Computed values

Within HSE03, Cl on the S site (ClS) in ordered Sn₀.₆Ge₀.₄S₀.₄Se₁.₆ (P3̄m1, No. 164) (substituted fraction x = 1/6) is found to have a density of states N(E) averaged over approximately EF ± 0.4 eV of 0.254 states/eV per atom. Ni₂LaBaAs₂(112̄0) surface (P3̄m1, No. 164) (4.1 Å thick film) was studied in DFT (PBEsol), where its E_vac − EF equals 3.5 eV. Within MS0, AuNbHf(100) surface (P4/nmm, No. 129) (5.1 Å thick film) is found to have an E_vac − EF of 3.7 eV. Within HSE06 hybrid DFT, the (010) surface of BeHgS2 (Pmn21) (22.9 Å film) is found to have a specific surface energy of 0.3 J m-2. Ir₂Si (Fm3̄m, No. 225) was studied in PET-OMAD-S (machine-learned potential) (remark: without LO-TO splitting), where its highest phonon wavenumber at q = 0 (without LO–TO splitting) equals 383 cm^-1. CuNiV₂(110) surface (P4/mmm, No. 123) (7.0 Å thick film) was studied in r2SCAN+rVV10, where its E_vac − EF equals 4.3 eV. Experiment gives bulk Ru2SrO6 (P-31m) a band gap of 0.4 eV (single crystal, 10 K, Ru L3 RIXS). Within HISS, Ru₂SrO₆(101̄1) surface (P6₃/mcm, No. 193) (4.1 Å thick film) is found to have a calculated band gap of 0.7 eV. Within HSE06 hybrid DFT, Zr on the Hf site (ZrHf) in MoHfN (P4/nmm, No. 129) (doped with 25% zirconium) is found to have a density of states N(E) averaged over approximately EF ± 0.4 eV of 0.286 states/eV per atom. Zn₃Cu₂PtHf₃ (P31m, No. 157) was studied in optB88-vdW, where its density of states N(E) averaged over approximately EF ± 0.4 eV equals 0.727 states/eV per atom. As on the S site (AsS) (next to 3 Ba, 1 Ca and 2 Sr) in ordered Ba₀.₅Sr₀.₂₅Ca₀.₂₅S (P2/m, No. 10) (substituted fraction x = 1/16) was studied in BEEF-vdW, where its net spin magnetisation per cell equals 0.994 μB. A neutral Ni-on-Co antisite defect (NiCo) (next to 4 Co, 2 Ir and 6 Ni) in Ni₅Co₆Ir (Cmmm, No. 65) (supercell of 36 atoms) was studied in PBEsol+DMFT, where its largest long-lived d-shell local moment in the paramagnetic state equals 1.078 μB and its maximum instantaneous local moment of a d shell equals 1.703 μB. CdPt₂Ca₂ (Immm, No. 71) was studied in HSE06 hybrid DFT (remark: doubtful: it includes the strain energy of another functional's geometry), where its enthalpy of formation equals -0.9 eV per atom. RhKF₆(112̄0) surface (R3̄m, No. 166) (11.3 Å thick film) was studied in r2SCAN meta-GGA, where its maximum atom-resolved spin moment equals 1.280 μB. A neutral vacant Ir site (VIr) in Al₃RhIr₂Zr₃ (P31m, No. 157) (27-atom supercell, referenced to the pure elements) was studied in HSE06 hybrid DFT (remark: doubtful: it includes the strain energy of another functional's geometry), where its defect formation enthalpy ΔHf equals 2.9 eV. Within DFT (PBEsol), NbTi₅Sb₂ (P4̄m2, No. 115) is found to have a calculated band gap of 0.0 eV. Pd substituting for Ag (next to 5 Ag and 7 Au) in Au7Ag5 (C2/m) (1 in 15) was studied in r2SCAN meta-GGA (remark: doubtful), where its ΔE_sub equals -0.2 eV.